cubic sodium iodide (NaI) (space group Fm-3m) was studied in PET-OMAD-S (machine-learned potential), where its bulk modulus equals 15 GPa. Experimentally, NaI (Fm-3m) has a bulk modulus of 16.1 GPa (295 K, average of room-temperature measurements in Landolt-Börnstein).

cubic Nb7Au (space group Im-3m) was studied in DFT (LDA), where its bulk modulus equals 204 GPa.

Within DFT-PBEsol, CsCl-type CaPd (space group Pm-3m) is found to have a bulk modulus of 64 GPa.

Within DFT-PBEsol, alpha-germanium monotelluride (space group R3m) is found to have a bulk modulus of 44 GPa. Measurements on GeTe (R3m) find a bulk modulus of 38.7 GPa (rhombohedral, ceramic, 300 K, derived from ultrasonic sound velocities).

trigonal ZrWC (space group P3m1) was studied in DFT-r2SCAN, where its bulk modulus equals 232 GPa.

Within PET-OMAD-S (machine-learned potential), MgTiSe3 (space group R-3) is found to have a bulk modulus of 62 GPa.

Within MEAM (force field), orthorhombic Li5Mg3 (space group Cmmm) is found to have a bulk modulus of 17 GPa.

Within DFT-PBEsol, hexagonal niobium(IV) carbide (NbC) (space group P-6m2) is found to have a bulk modulus of 287 GPa. When NbC (Fm-3m) is measured, the bulk modulus is 300 GPa (ultrasonic).

MgPb2S2Se (space group I4/mmm) was studied in PET-OMAD-S (machine-learned potential), where its bulk modulus equals 52 GPa.

Within PET-OMat-S+D3(BJ) (machine-learned potential), YScIn2N4 (space group P4mm) is found to have a bulk modulus of 167 GPa.

Within PET-OMAD-S (machine-learned potential), monoclinic B4PN3 (space group Cm) is found to have a bulk modulus of 276 GPa.

rock-salt CsCl (space group Fm-3m) was studied in DFT-PBEsol, where its bulk modulus equals 15 GPa. In the lab, CsCl (Pm-3m) shows a bulk modulus of 18.2 GPa (isothermal, zero pressure).

Within PET-OMAD-S (machine-learned potential), cubic TaRu3 (space group Pm-3m) is found to have a bulk modulus of 290 GPa.

fluorite cadmium(II) fluoride was studied in DFT-PBEsol, where its bulk modulus equals 110 GPa. Experiment gives CdF2 (Fm-3m) a bulk modulus of 105.4 GPa (fluorite, 295 K, adiabatic, ultrasonic pulse).

Within MACE-MPA-0 (machine-learned potential), tetragonal TiTaW2 (space group P4mm) is found to have a bulk modulus of 187 GPa.

Within PET-MAD-S 1.6 (machine-learned potential), tetragonal potassium tetrafluoropalladate(II) (K2PdF4) (space group P4/mmm) is found to have a bulk modulus of 25 GPa.

trigonal HfTi2C3 (space group P-3m1) was studied in PET-OMat-S (machine-learned potential), where its bulk modulus equals 243 GPa.

rocksalt yttrium monosulfide was studied in DFT (LDA), where its bulk modulus equals 111 GPa. Measurements on YS (Fm-3m) find a bulk modulus of 96.95 GPa.

Within PET-MAD-S 1.6 (machine-learned potential), cubic LuLi (space group Pm-3m) is found to have a bulk modulus of 51 GPa.

B2 ruthenium aluminide was studied in PET-MAD-S 1.6 (machine-learned potential), where its bulk modulus equals 200 GPa. Measurements on RuAl (Pm-3m) find a bulk modulus of 208 GPa (polycrystal, experimental column of Table 8).

Within DFT-PBEsol, tetragonal LaOs2Si2 (space group I4/mmm) is found to have a bulk modulus of 152 GPa.

Within PET-OMAD-S (machine-learned potential), tetragonal YPd2Si2 (space group I4/mmm) is found to have a bulk modulus of 134 GPa.

CaCd (space group Pm-3m) (on the lattice of SrCd) was studied in DFT-PBE, where its bulk modulus equals 14 GPa.

rhombohedral RuAl6 (space group R-3) was studied in DFT-PBEsol, where its bulk modulus equals 122 GPa.